Simulation summary

formula & symmetry & case & functional & remark & V/N [Å³ per atom] & measured \\
\hline
Ba$_{2}$Bi$_{2}$O$_{5}$ & P2$_{1}$/c, No. 14 & - & MACE-MPA-0+D3(BJ) (machine-learned potential) & - & 19.2 & - \\
Cu$_{2}$GaAlO$_{2}$Se$_{2}$ & C2, No. 5 & - & DFT (r2SCAN) & - & 16.1 & - \\
In$_{4}$PAs$_{3}$ & P3m1, No. 156 & - & DFT (r2SCAN) & - & 27.8 & - \\
Ga$_{2}$O$_{3}$ & Pnnm, No. 58 & - & DFT-PBEsol & - & 14.6 & Ga2O3 (C2/m): volume = 10.44 Å³/atom (273 K, diffraction) \\
Pb$_{5}$SSe$_{2}$Te$_{2}$ & I4mm, No. 107 & - & CAM-B3LYP+SOC & - & 33.2 & - \\
3R-CuAlO$_{2}$ & - & - & DFT (r2SCAN) & - & 9.9 & volume = 10.04 Å³/atom (diffraction) \\
CuGa2AsSe2 & I-4m2 & - & DFT (r2SCAN) & - & 22.2 & - \\
Be$_{2}$CdZn$_{3}$Te$_{6}$ & P3m1, No. 156 & - & DFT (r2SCAN) & - & 27.6 & - \\
Ti$_{4}$NbCo$_{5}$ & P4/mmm, No. 123 & - & SevenNet-0 (machine-learned potential) & - & 13.5 & - \\
CaZn$_{2}$PBr$_{3}$ & Pm, No. 6 & - & optPBE-vdW & doubtful: it relaxed to a cell whose proportions differ from the given one's by over 8% & 30.1 & - \\
AuNiO$_{2}$ & P6$_{3}$/mmc, No. 194 & - & DFT-PBEsol & - & 11.1 & - \\
Ba$_{2}$IrCu & R3m, No. 160 & P = 1 GPa & DFT (r2SCAN) & - & 33.8 & - \\